Calculated properties

HSE06 run on Mg2Cd3SeTe4 in R3m (remark: without LO-TO splitting) finished: highest optical phonon frequency at Γ = 300 cm^-1
PBEsol run on Zn2Cd3SSe4 in Imm2, +1.5% biaxial strain in the (001) plane, other dimensions held (remark: without LO-TO splitting) finished: highest optical phonon frequency at Γ = 272 cm^-1
r2SCAN run on AlIn3P4 in No. 121, under biaxial strain of -0.8% in the (100) plane (remark: without LO-TO splitting) finished: highest optical phonon frequency at Γ = 420 cm^-1
PBEsol run on BiAu2In in No. 6, external pressure of 8 GPa (remark: without LO-TO splitting) finished: highest optical phonon frequency at Γ = 148 cm^-1
r2SCAN run on PdMgSrGe2 in No. 119, under +3% shear between [100] and [001] (remark: without LO-TO splitting) finished: highest optical phonon frequency at Γ = 284 cm^-1
HSE06 run on tetragonal GaAgS2, uniaxially strained by +0.75% along [001] (remark: without LO-TO splitting) finished: highest optical phonon frequency at Γ = 360 cm^-1; vs experimental value: unstrained GaAgS2 (I-42d): highest zone-centre phonon = 368 cm⁻¹ (a transverse E mode)
MACE-MPA-0 (machine-learned potential) run on PbSi5 in No. 12 (remark: without LO-TO splitting) finished: highest optical phonon frequency at Γ = 421 cm^-1
PBEsol run on rock salt InP in No. 225, uniaxially strained by -0.75% along [111] (remark: without LO-TO splitting) finished: highest optical phonon frequency at Γ = 175 cm^-1; vs experimental value: unstrained InP (zinc blende, F-43m): highest zone-centre phonon = 302 cm⁻¹ (confocal micro-Raman)
PET-MAD-S 1.6 (machine-learned potential) run on ZnNb5 in No. 189 (remark: without LO-TO splitting) finished: highest optical phonon frequency at Γ = 218 cm^-1
r2SCAN run on Cu2SrSiS3Se in No. 1, under biaxial strain of +1.6% in the (001) plane (remark: without LO-TO splitting) finished: highest optical phonon frequency at Γ = 503 cm^-1
PET-OMat-S+D3(BJ) (machine-learned potential) run on HfSnPtSe6 in R3, -2.4% biaxial strain in the (0001) plane (remark: without LO-TO splitting) finished: highest optical phonon frequency at Γ = 233 cm^-1
PBEsol run on pyrochlore Ti2Lu2O7, external pressure of 4.5 GPa (remark: without LO-TO splitting) finished: highest optical phonon frequency at Γ = 806 cm^-1